Formula; Space group; Case; expt.; Theory; Remark; Theoretical band-gap energy [eV]
Ba4TeSI2; P2/m; -; -; r2SCAN; -; 0.0
BaMgPH; P63mc; biaxially strained by -1% in the (0001) plane; -; WC; -; 1.1
In7P2As2Sb3; R3m; -2.4% uniaxial strain along [0001]; -; HSE06; -; 0.0
Mg3BN3; P4/mmm; +2.4% strain applied along the [001] axis; -; DD-r2SCANH; -; 2.2
MgCdSSe; P3m1; under biaxial strain of -1.5% in the (0001) plane, other dimensions fixed; -; DD-PBE0; -; 2.6
Ba2SrRuSe6; I4/m; -; -; HSE06; doubtful; 0.7
TiMoSi3C5; P3m1; -1% biaxial strain in the (0001) plane; -; HSE06; -; 0.0
fluorite-type LaH2; -; biaxially strained by +2% in the (110) plane; unstrained LaH2 (Fm-3m): band gap 0 eV (a metal, no gap); HISS; -; 0.0
Cu2ZnZrSe4; I-42m; -; -; HSE06; -; 1.8
TiNb; Imma; -; -; LAK; -; 0.0
MgAg2SiSe4; Pmn21; -; -; DD-r2SCANH; -; 2.4
BaAu2SnS2Se2; C2; -; -; HSE06; -; 1.3
rock-salt CrC; -; biaxially strained by -1.6% in the (110) plane; -; r2SCAN+SOC; -; 0.0
PbZnTe2; P3m1; -; -; LDA; -; 0.0
In2O3; R-3; +1.5% shear deformation between [11-20] and [1-100]; unstrained In2O3 (cubic bixbyite, Ia-3): optical gap 3.75 eV; evGW0@PBEsol; -; 2.5
Rb3Al2GaBi3H3; R3; +3% uniaxial strain along [1-100]; -; HSE06; -; 0.7
AgPb2Br5; C2/c; P = 1.5 GPa; -; HSE06; -; 3.0
AlMoPt6; P4/mmm; -; -; HSE12; -; 0.0
HfSn3S6Te2; P3m1; -; -; r2SCAN+D3(BJ)+SOC; -; 0.0
Cd3Hg3Se5Te; P3m1; -0.5% biaxial strain in the (10-10) plane; -; HISS; -; 0.3
Ga5P3AsSb; R3m; in the In5P3AsSb lattice; -; WC; -; 0.0
MgCN2; R-3m; -; -; GLLB-SC; -; 6.2
AgCd2InS4; I-42m; biaxially strained by -4.5% in the (001) plane; -; HSE06; -; 1.7
TlAsSe2; R3m; in the TlAsTe2 lattice; -; WC; -; 0.4
Au2CuAl; Cmmm; in the Pd2CuAl lattice; -; r2SCAN-L; -; 0.0
SrInClBr2; P21/m; biaxially strained by -1.2% in the (001) plane; -; HSE12s; -; 3.5
anatase (TiO2); -; -; band gap 3.3 eV (anatase); HSE06; -; 3.6
TaNb2VC4; P3m1; in the TaNb2SiC4 lattice; -; BEEF-vdW; -; 0.0
Ag7In; Fm-3m; -; -; HSEsol+SOC; -; 0.0
BaRhO6I; P312; +6.75% shear deformation between [11-20] and [0001]; -; HSE06; -; 3.4
Li2ZrCl6; R-3; -; -; HSE06+D3; -; 5.0
Sr2PbSe3; P-3m1; -; -; GLLB-SC; -; 3.1